When tetragonal ordered PbS0.8Se0.2 [#139] is calculated with PBEsol, the cell volume per atom is 26.3 Å³ per atom. When tetragonal Sr2ScAg3 [#123] is calculated with mBEEF, the cell volume per atom is 26.3 Å³ per atom. We ran PBEsol on trigonal CdHgZnS3 [#156] and found that its cell volume per atom is 23.0 Å³ per atom. We ran HSE06 on monoclinic In3Al3P5Bi [#8] and found that its cell volume per atom is 24.7 Å³ per atom. We ran PBEsol+D3(BJ) on tetragonal In2AlBN4 [#82] (ε_[110] = +2%, uniaxial) and found that its cell volume per atom is 11.1 Å³ per atom. When trigonal SrZrSO6 [#149] is calculated with LDA, the cell volume per atom is 12.6 Å³ per atom. When chalcopyrite cadmium germanium diarsenide [#122] (ε_[110] = +1.5%, uniaxial) is calculated with PBEsol, the cell volume per atom is 25.1 Å³ per atom. We ran AM05 on tetragonal CuNiSb [#129] and found that its cell volume per atom is 15.0 Å³ per atom. When trigonal YSc2In3N6 [#164] is calculated with rMS-RPBEl, the cell volume per atom is 12.8 Å³ per atom. We ran rSCAN on cubic PdIn2 [#225] and found that its cell volume per atom is 21.7 Å³ per atom. When monoclinic BeCdGeS2O2 [#5] is calculated with LDA, the cell volume per atom is 15.3 Å³ per atom. When tetragonal ScNbMoGa [#99] is calculated with PET-OMat-S (machine-learned potential), the cell volume per atom is 17.8 Å³ per atom. When orthorhombic HfZr3CN3 [#25] is calculated with AM05, the cell volume per atom is 11.9 Å³ per atom. When triclinic ordered WOI0.5Br1.5 [#1] is calculated with r2SCAN+rVV10, the cell volume per atom is 22.4 Å³ per atom. When monoclinic K2LuInO4 [#10] is calculated with r2SCAN, the cell volume per atom is 14.9 Å³ per atom. When orthorhombic HfZr5AuSn [#25] is calculated with PBEsol, the cell volume per atom is 20.7 Å³ per atom. When AgAuS2 [C2/m] (+2% uniaxial strain along [100]) is calculated with rVV10, the cell volume per atom is 21.6 Å³ per atom. When PtAg5 [P-6m2] is calculated with LDA, the cell volume per atom is 15.7 Å³ per atom. We ran r2SCAN on orthorhombic ordered K0.25Rb0.75ClF [#38] and found that its cell volume per atom is 24.1 Å³ per atom. We ran OFR2 on tetragonal CuHf2As3 [#115] and found that its cell volume per atom is 17.6 Å³ per atom. When monoclinic ZnHg2O3 [#9] is calculated with PBEsol, the cell volume per atom is 15.0 Å³ per atom. We ran LDA on tetragonal BaIn2Ga2 [#139] (6 GPa) and found that its cell volume per atom is 22.1 Å³ per atom. When tetragonal PdPtAgGa [#139] is calculated with vdW-DF3-opt2, the cell volume per atom is 15.3 Å³ per atom. When MoCo4Rh2Ga [P4/mmm] is calculated with SevenNet-l3i5 (machine-learned potential), the cell volume per atom is 12.6 Å³ per atom. We ran PBEsol on rhombohedral CaMnF6 [#148] (ε_[0001] = -1.5%, uniaxial) and found that its cell volume per atom is 14.9 Å³ per atom. We ran r2SCAN on orthorhombic In5Ge [#65] and found that its cell volume per atom is 25.0 Å³ per atom. When tetragonal ordered BeCd0.5Zn0.5Te2 [#82] is calculated with r2SCAN, the cell volume per atom is 26.8 Å³ per atom. We ran r2SCAN on tetragonal Pt5SiAs [#123] and found that its cell volume per atom is 15.6 Å³ per atom. We ran rMS-RPBEl on orthorhombic Bi2SO6 [#68] and found that its cell volume per atom is 13.8 Å³ per atom. We ran LDA on cubic NiCu3 [#221] and found that its cell volume per atom is 10.7 Å³ per atom. When tetragonal YPt2Zn [#123] is calculated with PBEsol, the cell volume per atom is 17.1 Å³ per atom. We ran LDA on rhombohedral NaAlSe2 [#160] and found that its cell volume per atom is 20.3 Å³ per atom. Experimentally, NaAlSe2 (C2/c) has a volume of 24.88 Å³/atom (diffraction).